Simulation summary

TM run on spinel CdAl2O4 finished: enthalpy of formation = -2.53 eV atom⁻¹; vs measured: formation enthalpy = -1917 kJ/mol, or -2.838 eV/atom (298 K, Kubaschewski's thermochemical tables)
mBEEF run on Sc5CuSe5S3 in Cm (remark: doubtful: it includes the strain energy of another functional's geometry) finished: enthalpy of formation = -1.74 eV atom⁻¹
OFR2 run on IrCoGa2 in P4/mmm (remark: doubtful: it includes the strain energy of another functional's geometry) finished: enthalpy of formation = -0.34 eV atom⁻¹
HSE06 run on CuAlSeTe in Cc (remark: doubtful: it includes the strain energy of another functional's geometry) finished: enthalpy of formation = -0.65 eV atom⁻¹
PBEsol run on FePd2Se2 in Ibam, orthorhombic finished: enthalpy of formation = -0.33 eV atom⁻¹
r2SCAN run on Zr2VMnGe2 in P-4m2, tetragonal (remark: doubtful: it includes the strain energy of another functional's geometry) finished: enthalpy of formation = -0.70 eV atom⁻¹
rev-vdW-DF2 run on YNiAl3 in Pnma, orthorhombic (remark: doubtful: it includes the strain energy of another functional's geometry) finished: enthalpy of formation = -0.62 eV atom⁻¹; vs measured: formation enthalpy = -299 kJ/mol, or -0.6198 eV/atom (high-temperature direct synthesis calorimetry)
MS-PBEl run on Ti8Ga4CN3 in P-3m1 (remark: doubtful: it includes the strain energy of another functional's geometry) finished: enthalpy of formation = -1.10 eV atom⁻¹
HSE06 run on SrCuGa2Al in I-4m2, tetragonal (remark: doubtful: it includes the strain energy of another functional's geometry) finished: enthalpy of formation = -0.37 eV atom⁻¹
PET-MAD-S 1.6 (machine-learned potential) run on PbCdSn2Se3S in Cm, monoclinic finished: enthalpy of formation = -0.54 eV atom⁻¹
PBEsol run on YB2C2 in I4/mcm finished: enthalpy of formation = -0.49 eV atom⁻¹
LDA run on CsRbAg2Br6 in I-4m2, tetragonal (remark: doubtful: it includes the strain energy of another functional's geometry) finished: enthalpy of formation = -1.17 eV atom⁻¹
MS1 run on SrScCuTe3 in P21/m, monoclinic (remark: doubtful: it includes the strain energy of another functional's geometry) finished: enthalpy of formation = -1.19 eV atom⁻¹
LDA run on Ba2AgCu in P21/m, monoclinic (remark: doubtful: it includes the strain energy of another functional's geometry) finished: enthalpy of formation = -0.03 eV atom⁻¹
SevenNet-l3i5 (machine-learned potential) run on Sc8Ir2Cu3AuIn2 in Pm, monoclinic finished: enthalpy of formation = -0.59 eV atom⁻¹
r2SCAN run on WC-type HfS in P-6m2 finished: enthalpy of formation = -1.71 eV atom⁻¹
PBEsol+D3 run on Mg3Zn3Se5O in R32, rhombohedral finished: enthalpy of formation = -0.89 eV atom⁻¹
r2SCAN+D3(BJ) run on BaBi2F12 in P-1, triclinic, freestanding sheet, 1 layer thick finished: enthalpy of formation = -2.48 eV atom⁻¹
r2SCAN run on KRhF6 in R-3 finished: enthalpy of formation = -2.06 eV atom⁻¹
rev-vdW-DF2 run on InGaSe2 in P3m1, trigonal, freestanding sheet, 1 layer thick finished: enthalpy of formation = -0.45 eV atom⁻¹
PBEsol run on K2OsBr6 in C2/m, monoclinic finished: enthalpy of formation = -1.02 eV atom⁻¹
r2SCAN+rVV10+SOC run on Pd6Al5 in Immm, orthorhombic (remark: doubtful: it includes the strain energy of another functional's geometry) finished: enthalpy of formation = -0.81 eV atom⁻¹
PET-OMat-S (machine-learned potential) run on Pt4NiCu4 in I4/mmm, tetragonal finished: enthalpy of formation = -0.10 eV atom⁻¹
MACE-MPA-0 (machine-learned potential) run on Fe4Ni in R-3m, rhombohedral finished: enthalpy of formation = 0.08 eV atom⁻¹
PBEsol run on Li2BaSiSTe3 in Cm finished: enthalpy of formation = -0.99 eV atom⁻¹
OFR2 run on TaPt2 in I4/mmm, tetragonal (remark: doubtful: it includes the strain energy of another functional's geometry) finished: enthalpy of formation = -0.76 eV atom⁻¹
RPA@r2SCAN run on NbMo2N3 in P6322, hexagonal finished: enthalpy of formation = -0.63 eV atom⁻¹
TM run on Pd4Te in P-421c, tetragonal finished: enthalpy of formation = -0.21 eV atom⁻¹
r2SCAN run on OsRuP4 in P2/m finished: enthalpy of formation = -0.65 eV atom⁻¹
PBEsol run on Ni6Mn5Fe in C2/m, monoclinic (remark: doubtful) finished: enthalpy of formation = 0.04 eV atom⁻¹
r2SCAN run on IrNiCu4 in P4/mmm finished: enthalpy of formation = 0.10 eV atom⁻¹
MS-PBEl run on Nb4V3MoCr16 in P-43m, cubic (remark: doubtful: it includes the strain energy of another functional's geometry) finished: enthalpy of formation = 0.15 eV atom⁻¹